La2O(CN2)2 in C2/c / r2SCAN+rVV10 / density 5.03 g/cm³ / energy above competing phases -17 meV/atom / cohesive energy 6.61 eV/atom
yttrium molybdenum boride YMoB4 in Pbam, (110) slab, slab: large / the study of adsorption in HSE06 (starting from r2SCAN+rVV10's structures) / adsorption energy of H by HSE06 -1.54 eV
CdGa4Sb4Se in R3m, (01-120) slab / HSE06, as a correction to r2SCAN+rVV10 / ionisation energy by HSE06 4.82 eV / electron affinity by HSE06 at the most stable face 3.86 eV
lead cadmium oxide Pb23CdO24 in Amm2, (102) slab / r2SCAN+rVV10 / surface energy 0.40 J/m2
Na4PbO4 in P-1 / HSE06 hybrid DFT / calculated band gap 2.82 eV
Cd3IrO6 in R-3, (21-31) surface / r2SCAN meta-GGA (remark: may be polar) / surface energy 1.00 J/m2
Bi4GeS7 in C2/m / r2SCAN meta-GGA / holes' distance to the next band at their edge 0.91 eV
cobalt copper germanide Co2CuGe2 in Pmma / r2SCAN meta-GGA / net moment 0.18 μB/atom
yttrium germanide Y5Ge3 in P63/mcm / r2SCAN meta-GGA / net moment 0.00 μB/atom
mullite-type Bi2Ga4O9 / r2SCAN meta-GGA / volume 13.0 Å³/atom; vs expt.: volume 13.00 Å³/atom (diffraction)
strontium lanthanum oxide Sr2La2O5 in Cmce, (010) slab, on: cation / r2SCAN meta-GGA (remark: with the H2O split) / adsorption energy of H2O on a metal or metalloid ion -1.91 eV
manganese tungsten oxide Mn3WO6 in R-3 / r2SCANh / energy of formation -2.18 eV/atom
CuPt-ordered GaAlAs2 in R3m, temperature: 300, carriers: electrons, doping: 19 / r2SCAN meta-GGA / ratio of the best axis's peak power factor with electrons at 300 K by AMSET to the worst axis's at that doping 1.9 / peak figure of merit with electrons at 300 K for an assumed lattice 0.26 / electrons' deformation potential 6.1 eV / electronic permittivity, as AMSET was given it 9.8 / static permittivity, as AMSET was given it 11.8
In3PS3 in Pmn21, (110) slab / r2SCAN+rVV10 / surface energy 0.63 J/m2
calcium bismuth aluminum oxide Ca16BiAl23O52 in I-4 / r2SCAN meta-GGA / net moment 0.00 μB/atom
NaTiTaSi2O8(SO4) in Cc / r2SCAN meta-GGA / energy of formation -2.66 eV/atom
barium gold arsenide BaAuAs in P63/mmc, (10-12) slab / r2SCAN meta-GGA (remark: on (10−12), next to As, Au and Ba) / energy of N2's fragments side by side in r2SCAN 1.80 eV
yttrium scandium sulfide Y2ScS3 in P-3m1 / DFT (PBEsol) / density 4.59 g/cm³ / energy above competing phases 17 meV/atom / states at Fermi level 0.46 per eV per atom
strontium palladium silicide SrPdSi in P213, (211) slab / r2SCAN meta-GGA / surface energy 1.13 J/m2
HgZn2Te3 in Cc, gap: HSE06, wavelength: 589, thickness: 500 / r2SCAN+rVV10 with independent particles and HSE06's gap / spread of the onset of absorption between polarisations 0.01 eV / absorption coefficient at 589 nm 5.29 per μm / limiting solar efficiency of a film 500 nm thick 30.5 % / electronic permittivity by independent particles 8.64
magnesium zinc oxide Mg2ZnO3 in P-3m1 / DD-RSH-CAM / calculated band gap by DD-RSH-CAM 6.78 eV
LaSc15W16N48 in R3 / r2SCANh / energy of formation -1.08 eV/atom
In6S7 in P21/m / r2SCAN meta-GGA / bulk modulus 44 GPa
RbKMnCl4 in P21/m / r2SCAN+U+rVV10 / density 2.54 g/cm³ / energy above competing phases 47 meV/atom
Zn2GeSiP4 in I-4 / r2SCAN+rVV10 / elongation of the equilibrium shape 1.02 / flatness of the equilibrium shape 1 / share of the equilibrium shape on its main form of face 41 % / mean surface energy of the equilibrium shape 1.14 J/m² / formation energy of a 5 nm particle -0.165 eV per atom / sphericity of the equilibrium shape 0.95
barium titanium oxide Ba2Ti6O13 in C2/m / r2SCAN meta-GGA / bulk modulus 142 GPa
Sc3SiN2 in P63/mmc, (10-10) slab / r2SCAN+rVV10 / surface energy 1.61 J/m2
CaNiAl9 intermetallic in P63/mmc / r2SCAN meta-GGA / shear modulus 41 GPa / Young's modulus 106 GPa
hexagonal GdInO3 / r2SCAN meta-GGA (remark: the magnetic order is undecided) / net moment 0.47 μB/atom
zinc manganese oxide Zn3Mn9O16 in P-4m2, (001) slab / the study of adsorption in HSE06+D4 (starting from r2SCAN's structures) / adsorption energy of OH by HSE06+D4 0.89 eV
cerium cobalt silicide CeCoSi in P4/nmm / r2SCAN meta-GGA / density 6.77 g/cm³ / energy above competing phases -24 meV/atom / cohesive energy 5.10 eV/atom / states at Fermi level 0.89 per eV per atom
Sc4NiIr3 intermetallic in I4/mmm / r2SCAN meta-GGA / volume 16.4 Å³/atom